First-principles data

* Pd3NiSi2 (P-4m2): HSE06 volume 14.5 Å^3/atom
* BaPd (#166): HSE06 volume 39.2 Å^3/atom
* Li3PO4 (#121): PBEsol volume 9.6 Å^3/atom [lab value: Li3PO4 (Pnma): volume 9.85 Å³/atom (diffraction)]
* Ba2Bi2O5 (#14): r2SCAN volume 18.9 Å^3/atom
* Ta2Ni (#69): HSEsol volume 15.0 Å^3/atom [lab value: Ta2Ni (I4/mcm): volume 15.55 Å³/atom (diffraction)]
* Zn4Ag3 (#139): PBEsol volume 15.0 Å^3/atom
* K2NaLiSSe (#25), ε_biax = -0.5% in the (100) plane: r2SCAN+D3(BJ) volume 24.4 Å^3/atom
* NaICl6 (#148): PBEsol volume 27.5 Å^3/atom
* Bi2S2Te (#8): rVV10 volume 29.6 Å^3/atom
* Au7Sn (Fm-3m): r2SCAN volume 18.2 Å^3/atom
* Ru2Al3 (#164): r2SCAN+rVV10 volume 15.2 Å^3/atom
* Si4As7N (#146): PET-OMat-S (machine-learned potential) volume 17.6 Å^3/atom
* CaSr3Zn2 (#99): SevenNet-0 (machine-learned potential) volume 36.6 Å^3/atom
* AgCuHgGeTe4 (#82): PBEsol volume 29.5 Å^3/atom
* CsAu (Fm-3m): PBEsol volume 45.2 Å^3/atom [lab value: CsAu (Pm-3m): volume 38.71 Å³/atom (diffraction)]
* BaSr2CaS4 (#10): PET-OMat-S (machine-learned potential) volume 28.3 Å^3/atom